First-principles data

vdW-DF run on triclinic HfMoPt8 [P-1], uniaxially strained by +2.4% along [001] finished: average volume per atom = 16.7 Å3/atom
vdW-DF-cx run on rhombohedral Li2CuMn3O8 [R3m] finished: net magnetization = 0.57 Bohr magnetons per atom
PBE+D3(BJ) run on monoclinic Bi2Sc2Se3Te3 [Cm], under 1.5 GPa pressure (remark: doubtful: the gap is so narrow that the bands may be inverted) finished: electron effective mass = 0.27 mₑ
LDA run on trigonal SnSSe [P3m1], ordering with P3m1 symmetry, 20% of pairs unlike (remark: doubtful: it includes the strain energy of another functional's geometry) finished: formation energy per atom = -0.39 eV/atom
LDA run on rhombohedral Cd2AsBr [R3m], under 2 GPa pressure finished: average volume per atom = 27.8 Å3/atom
PBE run on Sc2NiSe4 [Fd-3m] (remark: not the ground state) finished: mean density of states in a window of roughly ±0.4 eV centred on E_F = 0.660 states/eV per atom, spin polarization near the Fermi level = -59.43 %, maximum site-projected spin moment = 1.031 μB
EDIP (force field) run on 4H-SiC finished: transverse elastic wave velocity in the polycrystal = 6.888 km/s, elastic Debye temperature θ_D = 1041 K [measured: Debye temperature = 1300 K (4H, 300 K); SiC (phase not stated): transverse speed of sound = 7.27 km/s (approximate)]
PBE run on cubic AuSb2 [Fm-3m] finished: average volume per atom = 27.1 Å3/atom [measured: volume = 24.57 Å³/atom (diffraction)]
PBE run on rhombohedral ordered Ga0.5Al1.5O3 [R3], under biaxial strain of +1.2% in the (0001) plane finished: lattice strain Δd/d_0 of the (0001) planes = -0.624 %
PBEsol run on hexagonal GdYN2 [P-6m2], under 10 GPa pressure finished: net magnetization = 1.75 Bohr magnetons per atom
PBEsol run on WO3 [P4/nmm] finished: frequency of the lowest Γ-point optical mode (negative values denote imaginary frequencies) = -158.2 cm^-1
PBE run on tetragonal FeCo3 [P4/mmm] finished: net magnetization = 1.88 Bohr magnetons per atom
vdW-DF run on FeSbSe4, sheet (remark: not the ground state) finished: net magnetization = 0.27 Bohr magnetons per atom
SevenNet-l3i5 (machine-learned potential) run on rhombohedral Hf2Nb2TaC5 [R3m] (remark: without LO-TO splitting) finished: highest-frequency Γ mode without LO–TO splitting = 649 cm^-1
PBEsol run on zeta-Fe2N-type W2C finished: longest W bond length in the first coordination shell = 2.113 Å
PET-OMat-S (machine-learned potential) run on In5P4Sb [R3m], -3% biaxial strain in the (0001) plane finished: average volume per atom = 27.1 Å3/atom
PBEsol run on trigonal ordered ZnS0.875Se0.125 [P3m1], under 10 GPa pressure finished: harmonic mean of the directional hole effective masses = 0.422 mₑ
PBEsol run on Cu3Au-type NbIr3, under 7.5 GPa pressure finished: stiffness matrix element C44 = 290.9 GPa, ν (Hill average) = 0.242, longitudinal wave velocity of the polycrystalline aggregate = 5.987 km/s, transverse elastic wave velocity in the polycrystal = 3.493 km/s, elastic Debye temperature θ_D = 475.2 K
MEAM (force field) run on MnFe2Ni2 [P4/mmm], -0.75% uniaxial strain along [001] finished: strain energy E_s = 0.355 meV/atom, uniaxial normal stress (compression negative) = -1.287 GPa
PBEsol run on cubic In2TlScBr6 [Fm-3m], under 8 GPa pressure finished: computed minimum direct energy gap = 0.996 eV
LDA run on orthorhombic CoNiGe2 [Pmn21], +4.5% shear, axes [001] and [010] finished: mean density of states in a window of roughly ±0.2 eV centred on E_F = 0.381 states/eV per atom
PET-OMAD-S (machine-learned potential) run on SnO, 2D sheet, uniaxial ε = +2.4% along the shortest lattice translation finished: strain energy E_s = 0.000 meV/atom, 2D uniaxial stress σ (positive in tension) = 0.029 N/m
r2SCAN run on monoclinic Zr5C2N3 [C2/m], in the Ti5C2N3 lattice finished: average nearest-neighbor distance ⟨d_NN⟩ = 2.132 Å, Zr-site bond length averaged over the 6 nearest neighbours = 2.138 Å
PET-MAD-S 1.6 (machine-learned potential) run on trigonal TaSiC2 [P3m1] finished: frequency of the lowest Γ-point optical mode (negative values denote imaginary frequencies) = 83.60 cm^-1